DFT (PBEsol) gives TiWN2 in P-6m2, #187 (remark: doubtful) a phonon-limited resistivity at 300 K of 29.6 μΩ cm.

DFT (r2SCAN) gives rock-salt TiC in Fm-3m a phonon-limited resistivity at 300 K of 11.7 μΩ cm. In the lab, it shows a resistivity of 68 μΩ cm (295 K, handbook value).

DFT (PBEsol) predicts that TaTi2C3 in P-3m1, #164 (on the lattice of ZrTi2C3) has a phonon-limited resistivity at 300 K of 20.1 μΩ cm.

DFT (PBEsol) gives α-Ta2C in P-3m1, #164 (at 6 GPa) a phonon-limited resistivity at 300 K of 13.7 μΩ cm. Experiment gives Ta2C (P-3m1) at ambient pressure a resistivity of 49 μΩ cm (293 K).

DFT (r2SCAN) predicts that B2 MgLa has a phonon-limited resistivity at 300 K of 60.7 μΩ cm.

DFT (PBEsol) gives Pt (+4.5% uniaxial strain along [110], other dimensions held) a phonon-limited resistivity at 300 K of 10.4 μΩ cm. Measurements on unstrained Pt (face-centered cubic, Fm-3m) find a resistivity of 10.6 μΩ cm.

DFT (r2SCAN) predicts that TaGeSi in I4mm, #107 has a phonon-limited resistivity at 300 K of 10.1 μΩ cm. In the lab, TaGeSi (P6222) shows a resistivity of 60 μΩ cm (298 K).

DFT (r2SCAN) gives CrB-type NbB in Cmcm, #63 a phonon-limited resistivity at 300 K of 9.7 μΩ cm. Experimentally, it has a resistivity of 64.5 μΩ cm (CrB type, ceramic, hot-pressed).